First-principles data

Fe3Te4O12 (space group P21/c) was studied in r2SCAN+U, where its average volume per atom equals 13.5 Å3/atom. Within DFT-r2SCAN, Nb6FeNi (space group Pm-3) is found to have an average volume per atom of 16.5 Å3/atom. Within DFT-r2SCAN, Rh2VNb5 (space group P-4m2) is found to have an average volume per atom of 16.5 Å3/atom. AlCuMg2 (space group P4mm) was studied in DFT-r2SCAN, where its average volume per atom equals 17.3 Å3/atom. scandium oxyfluoride (ScOF) (space group Pnma) was studied in DFT-r2SCAN, where its average volume per atom equals 11.1 Å3/atom. In experiments on ScOF (P21/c), the volume is 11.46 Å³/atom (diffraction). Zr3AsP2 (space group P63/mmc) was studied in DFT-r2SCAN, where its average volume per atom equals 19.2 Å3/atom. Within DFT-r2SCAN, Hf5NbRh4 (space group P4/mmm) is found to have an average volume per atom of 17.7 Å3/atom. CrNi15Sn4 (space group P4/mmm) was studied in DFT-r2SCAN, where its average volume per atom equals 12.2 Å3/atom. Ca4TlPb3 (space group P4/mmm) was studied in DFT-r2SCAN, where its average volume per atom equals 29.7 Å3/atom. Sr2LaIr9 (space group R-3m) was studied in DFT-r2SCAN, where its average volume per atom equals 18.6 Å3/atom. AuPtSr2N (space group P4/mmm) was studied in DFT-r2SCAN, where its average volume per atom equals 22.3 Å3/atom. Within r2SCAN+U, WCoMg2O6 (space group P21/c) is found to have an average volume per atom of 10.3 Å3/atom. WNb2O7F (space group Cmmm) was studied in r2SCAN+U, where its average volume per atom equals 11.9 Å3/atom. Ga2Ba2KF11 (space group I4/mmm) was studied in DFT-r2SCAN, where its average volume per atom equals 16.3 Å3/atom. Within DFT-r2SCAN, BiZnCa2N (space group P4/mmm) is found to have an average volume per atom of 20.6 Å3/atom. Within DFT-r2SCAN, Na2PbB2O6 (space group R-3) is found to have an average volume per atom of 11.3 Å3/atom. Within DFT-r2SCAN, Hf4InC3 (space group P63/mmc) is found to have an average volume per atom of 15.1 Å3/atom. PbLiF3 (space group R3c) was studied in DFT-r2SCAN, where its average volume per atom equals 12.3 Å3/atom. FeCr3Zr2 (space group Amm2) was studied in DFT-r2SCAN, where its average volume per atom equals 16.1 Å3/atom. Within r2SCAN+rVV10, Ga3I2Br (space group Cmcm) is found to have an average volume per atom of 31.3 Å3/atom. GaNiLa (space group Pnma) was studied in DFT-r2SCAN, where its average volume per atom equals 19.6 Å3/atom. In experiments on GaNiLa (P21/c), the volume is 20.64 Å³/atom (diffraction). Within r2SCAN+rVV10, Ag3SiTe4 (space group I-42m) is found to have an average volume per atom of 29.9 Å3/atom. LaV2O6(IO3) (space group Pbcm) was studied in DFT-r2SCAN, where its average volume per atom equals 14.6 Å3/atom. In experiments on it, the volume is 14.53 Å³/atom (293 K, diffraction). ZnCo3Sc4 (space group P4/mmm) was studied in DFT-r2SCAN, where its average volume per atom equals 16.3 Å3/atom. Ni4Au3 (space group I4/mmm) was studied in DFT-r2SCAN, where its average volume per atom equals 13.6 Å3/atom. Au5Pt2Ba5 (space group C2/m) was studied in DFT-r2SCAN, where its average volume per atom equals 30.2 Å3/atom. KNpTe2 (space group R-3m) was studied in r2SCAN+rVV10, where its average volume per atom equals 36.8 Å3/atom. Within r2SCAN+rVV10, C8H20I4N2Pb (space group P21/c) is found to have an average volume per atom of 13.4 Å3/atom. Fe2TiB4 (space group Immm) was studied in DFT-r2SCAN, where its average volume per atom equals 8.4 Å3/atom. Within DFT-r2SCAN, ordered V3In0.25Al0.75 (space group Pmmm) is found to have an average volume per atom of 14.6 Å3/atom. C8H28Cu2N12O6S6 (space group P-1) was studied in r2SCAN+rVV10, where its average volume per atom equals 10.1 Å3/atom. Within r2SCAN+U, CrMgSiO5 (space group C2/c) is found to have an average volume per atom of 10.2 Å3/atom.